chalcopyrite CdGeAs2 (I-42d) | HSE06 | calculated smallest direct gap: 0.488 eV; vs experiment: band gap 0.54 eV (298 K)
CH₆BF₄N₃ (R3m), under 4 GPa pressure | HISS | calculated smallest direct gap: 8.251 eV | hole mass (harmonic mean over directions): 2.791 m_e; vs experiment: CH6BF4N3 (R3m) at ambient pressure: optical gap 6.42 eV (UV transmission cut-off edge)
zinc-blende InP (F-43m) | HSE06 | calculated smallest direct gap: 1.404 eV | hole mass (harmonic mean over directions): 0.181 m_e; vs experiment: band gap 1.35 eV (cubic (-43m)), hole mass 0.6 m_e (zincblende)
SnGeSi₄ (P3̄m1) | HSE12 (remark: doubtful) | calculated smallest direct gap: 0.797 eV
CH4N2O (P21212), at 0.5 GPa | M06-SX | calculated smallest direct gap: 7.623 eV | hole mass (harmonic mean over directions): 3.456 m_e
LiSr₂AgO₄ (P4/mmm) | GW (G₀W₀@LDA) | calculated smallest direct gap: 2.478 eV
CsNaZnS2 (C2/c), -1.5% uniaxial strain along [100] | vdW-DF2 | calculated smallest direct gap: 2.476 eV
Ga4AlBN6 (P3m1) | r2SCAN0 | calculated smallest direct gap: 4.760 eV
B₇As₃Sb₄ (R3), -1.2% equibiaxial strain in (0001) | HSE06 | calculated smallest direct gap: 2.438 eV | hole mass (harmonic mean over directions): 0.233 m_e | energy relative to the unstrained cell: 4.814 meV/atom | mean in-plane stress, positive in tension: -4.084 GPa
KInMo₂O₈ (P3̄m1) | RS-DDH | calculated smallest direct gap: 7.260 eV
Ta₂SnO₆ (C2/c), -1.5% equibiaxial strain in (010) | HSE06 | calculated smallest direct gap: 3.060 eV | hole mass (harmonic mean over directions): 1.044 m_e | energy relative to the unstrained cell: 3.953 meV/atom | mean in-plane stress, positive in tension: -3.281 GPa
krypton (Fm3̄m), under 1 GPa pressure | HSE06+D3 | calculated smallest direct gap: 8.755 eV | hole mass (harmonic mean over directions): 1.708 m_e; vs experiment: Kr (solid, Fm-3m) at ambient pressure: band gap 11.6 eV (single crystal)
δ-gallium selenide, uniaxial [11̄00] strain of +1.2% | rev-vdW-DF2 | calculated smallest direct gap: 0.572 eV; vs experiment: GaSe (P63mc): band gap 3.0 eV (film, 2 layers, 77 K, scanning tunnelling spectroscopy)
Lu₂Si₂Se₇ (C2/m) | PBEsol | calculated smallest direct gap: 1.037 eV
Ba₂MgMoO₆ (Fm3̄m) | DD-RSH-CAM | calculated smallest direct gap: 4.581 eV; vs experiment: band gap 2.7 eV (powder, diffuse reflectance)
Sr₄MgS₅ (I4/mmm) | HSE06 | calculated smallest direct gap: 3.252 eV